DFT results

[GGA-PBE] nickel disilicide, thin film exposing the (111) face, film thickness ~12 Å: work function = 4.5 eV
[r²SCAN] PtCoO2 delafossite(11-20) surface, 4.2 Å thick film: work function = 4.8 eV
[PBE+D3(BJ)] 3R-copper indium oxide(10-10) surface, 3.9 Å thick film: work function = 5.5 eV
[r2SCAN+SOC] SnCuO2 (space group No. 99), two-dimensional crystal, 2L: work function = 5.2 eV
[LDA] CuAuSn(001) surface (space group No. 139), 6.4 Å thick film: work function = 4.6 eV
[GGA-PBE] arsenopyrite (iron arsenic sulfide), (010)-oriented surface, 8.4 Å thick film (remark: doubtful): work function = 4.7 eV
[optB86b-vdW] LiBi (space group P4/mmm), (110) surface, 14.2 Å film: work function = 4.0 eV
[GGA-PBE] pyrite-type palladium diselenide(111) surface, 11.0 Å thick film: work function = 5.4 eV; vs experimental value: PdSe2 (puckered pentagonal layered, Pbca): work function 4.88 eV (film, 20 layers, Kelvin probe force microscopy)
[LDA] AlB2-type niobium diboride(11-20) surface, 7.7 Å thick film: work function = 5.0 eV; vs experimental value: NbB2 (P6/mmm): work function 3.65 eV (thermionic emission)
[GGA-PBE] PtNi5(100) surface (space group No. 65), 3.6 Å thick film: work function = 5.1 eV
[LDA] PrFe2GaSb(100) surface (space group No. 107), 4.1 Å thick film (remark: doubtful): work function = 4.3 eV
[r²SCAN] NbWS2Se2, neutral Se vacancy (next to 2 Nb and 1 W) in a sheet, 36-atom cell (remark: doubtful): work function = 5.7 eV